We ran HSE on Pb4SeTe3 in Pm and found that its calculated largest spacing between adjacent energy levels near the Fermi level is 0.741 eV and its calculated energy gap between occupied and unoccupied states is 0.741 eV.
We ran DD-PBE0 on SrGeP2O8 in C2/c and found that its calculated largest spacing between adjacent energy levels near the Fermi level is 8.507 eV and its calculated energy gap between occupied and unoccupied states is 8.507 eV.
When the neutral point defect V_As (site 3 of 6) in Al2InAs3 in P3m1 (36-atom cell) is calculated with RS-DDH, the calculated largest spacing between adjacent energy levels near the Fermi level is 0.212 eV, the calculated energy gap between occupied and unoccupied states is 0.000 eV and the maximum spin magnetic moment on a single atom is 0.081 Bohr magnetons.
When the point defect Pb_Si (site 2 of 2) in BeMgSi2P4 in I-4 (1 in 10) is calculated with HSE, the calculated largest spacing between adjacent energy levels near the Fermi level is 1.929 eV and the calculated energy gap between occupied and unoccupied states is 1.929 eV.
We ran HSE on Sb substituting for Te in CuHg2GaTe4 in I-42m (1 in 16) and found that its calculated largest spacing between adjacent energy levels near the Fermi level is 0.393 eV and its calculated energy gap between occupied and unoccupied states is 0.000 eV.
When the point defect Sb_Se (site 3 of 3) in K2TeSe3 in P21/c (1 in 12) is calculated with GGA-PBEsol, the calculated largest spacing between adjacent energy levels near the Fermi level is 0.742 eV and the calculated energy gap between occupied and unoccupied states is 0.000 eV.
When the neutral point defect Ga_As (next to 3 B) in GaInB2As4 in P1 (32-atom cell) is calculated with r²SCAN+D3(BJ)-ATM, the calculated largest spacing between adjacent energy levels near the Fermi level is 0.446 eV and the calculated energy gap between occupied and unoccupied states is 0.000 eV.
When the point defect Ag_Cd (site 1 of 3) in Zn2Cd3S4Te in C2 (1 in 9) is calculated with HSE (remark: doubtful), the calculated largest spacing between adjacent energy levels near the Fermi level is 0.956 eV.
When 1T-platinum(IV) sulfide is calculated with HSE06+D3(BJ) (remark: doubtful: it relaxed to a cell whose proportions differ from the given one's by over 8%), the calculated largest spacing between adjacent energy levels near the Fermi level is 0.664 eV and the calculated energy gap between occupied and unoccupied states is 0.664 eV. In the lab, it shows a band gap of 0.95 eV (layer-type structure).
When Se substituting for Si in ZrSiO4 in I41/amd (1 in 6) is calculated with r²SCAN0, the calculated largest spacing between adjacent energy levels near the Fermi level is 5.430 eV and the calculated energy gap between occupied and unoccupied states is 5.430 eV. In experiments on undoped ZrSiO4 (body-centred tetragonal, I41/amd), the band gap is 6.5 eV (approximate experimental value).
When the point defect Cs_Rb (4-fold site) in PdRb2O2 in Cmc21 (1 in 12) is calculated with evGW@r²SCAN, the calculated largest spacing between adjacent energy levels near the Fermi level is 3.783 eV and the calculated energy gap between occupied and unoccupied states is 3.783 eV.
When Mn substituting for Ag in MgAg2SnSe4 in I-42m (1 in 10) is calculated with HSE, the calculated largest spacing between adjacent energy levels near the Fermi level is 0.713 eV, the total magnetization of the cell is 6 Bohr magnetons and the maximum spin magnetic moment on a single atom is 4.470 Bohr magnetons.
We ran PBEsol+SOC on α-tellurium dioxide in P41212 and found that its calculated largest spacing between adjacent energy levels near the Fermi level is 2.880 eV and its calculated energy gap between occupied and unoccupied states is 2.880 eV. Experiment gives it an optical gap of 3.75 eV (α).
We ran DSH on the neutral point defect V_Se in AgLaSrSeTe2 in Cmcm (36-atom cell) and found that its calculated largest spacing between adjacent energy levels near the Fermi level is 1.421 eV and its calculated energy gap between occupied and unoccupied states is 1.421 eV.
When RbClF in I4/mmm is calculated with B1WC, the calculated largest spacing between adjacent energy levels near the Fermi level is 4.498 eV and the calculated energy gap between occupied and unoccupied states is 4.498 eV.
When the point defect Bi_Sb in ScBa2SbO6 in Fm-3m (1 in 4) is calculated with evGW@r²SCAN, the calculated largest spacing between adjacent energy levels near the Fermi level is 4.604 eV and the calculated energy gap between occupied and unoccupied states is 4.604 eV. In experiments on undoped ScBa2SbO6 (Fm-3m), the band gap is 4.2 eV (powder, diffuse reflectance).
When the point defect Sn_Al (site 2 of 6) in Al6PAs3Sb2 in Pm (4.17% Sn) is calculated with HSE, the calculated largest spacing between adjacent energy levels near the Fermi level is 1.345 eV and the calculated energy gap between occupied and unoccupied states is 0.000 eV.
When CaAl4O7 in C2/c is calculated with HISS, the calculated largest spacing between adjacent energy levels near the Fermi level is 6.814 eV and the calculated energy gap between occupied and unoccupied states is 6.814 eV.
We ran GW (G0W0 from r²SCAN) on CdK2P2O7 in C2/c and found that its calculated largest spacing between adjacent energy levels near the Fermi level is 6.824 eV and its calculated energy gap between occupied and unoccupied states is 6.824 eV.
When the point defect Se_I in iodine chloride in Cmcm (1 in 16) is calculated with DD-r²SCANH, the calculated largest spacing between adjacent energy levels near the Fermi level is 2.316 eV, the calculated energy gap between occupied and unoccupied states is 2.316 eV, the total magnetization of the cell is 1 Bohr magnetons and the maximum spin magnetic moment on a single atom is 0.545 Bohr magnetons.
When the point defect As_Se (site 4 of 6) in Al2GaCu3Se6 in C2 (1 in 12) is calculated with r²SCAN, the calculated largest spacing between adjacent energy levels near the Fermi level is 1.067 eV and the calculated energy gap between occupied and unoccupied states is 0.000 eV.
When two-layer pseudowollastonite (calcium metasilicate) is calculated with r²SCAN+D3(BJ)-ATM, the calculated largest spacing between adjacent energy levels near the Fermi level is 5.486 eV and the calculated energy gap between occupied and unoccupied states is 5.486 eV.
We ran HSE on the point defect Sb_Ag in Ag3NO3Se in R3c (1 in 12) (remark: doubtful) and found that its calculated largest spacing between adjacent energy levels near the Fermi level is 1.174 eV.
We ran HISS on the point defect Br_Cl in ThSe2Cl2 in C2/m (1 in 12) and found that its calculated largest spacing between adjacent energy levels near the Fermi level is 2.398 eV and its calculated energy gap between occupied and unoccupied states is 2.398 eV.
We ran evGW0@PBEsol on As substituting for P in Cu3PS4 in I-42m (1 in 4) and found that its calculated largest spacing between adjacent energy levels near the Fermi level is 1.093 eV and its calculated energy gap between occupied and unoccupied states is 1.093 eV.
When Ga7P6As in Cm is calculated with HSE, the calculated largest spacing between adjacent energy levels near the Fermi level is 2.188 eV and the calculated energy gap between occupied and unoccupied states is 2.188 eV.
When the point defect Pt_Sn in Sr2PbO4-type cadmium orthostannate (1 in 4) is calculated with HSE, the calculated largest spacing between adjacent energy levels near the Fermi level is 1.678 eV and the calculated energy gap between occupied and unoccupied states is 1.678 eV.
When the point defect P_S (site 4 of 7) in Ga4SnS7 in Pc (1 in 14) is calculated with LAK, the calculated largest spacing between adjacent energy levels near the Fermi level is 2.614 eV and the calculated energy gap between occupied and unoccupied states is 0.000 eV. Experimentally, undoped Ga4SnS7 (Pc) has a band gap of 3.1 eV.
When a neutral O vacancy (site 3 of 6) in Pb3Ti2SnO9 in Pmm2 (30-atom cell) is calculated with HSEsol, the calculated largest spacing between adjacent energy levels near the Fermi level is 2.165 eV and the calculated energy gap between occupied and unoccupied states is 0.778 eV.
We ran r²SCAN+rVV10 on LiNbO3-type lithium tantalate and found that its calculated largest spacing between adjacent energy levels near the Fermi level is 4.386 eV and its calculated energy gap between occupied and unoccupied states is 4.386 eV. In the lab, it shows a band gap of 4.6 eV.
When silicon dioxide in P6322 is calculated with HSEsol, the calculated largest spacing between adjacent energy levels near the Fermi level is 7.357 eV and the calculated energy gap between occupied and unoccupied states is 7.357 eV. As measured, SiO2 (α-quartz, P3121) has a band gap of 8.9 eV.
We ran GGA-PBEsol on the neutral point defect V_Ge in BaGeP2 in I-42d (32-atom cell) and found that its calculated largest spacing between adjacent energy levels near the Fermi level is 0.230 eV and its calculated energy gap between occupied and unoccupied states is 0.000 eV.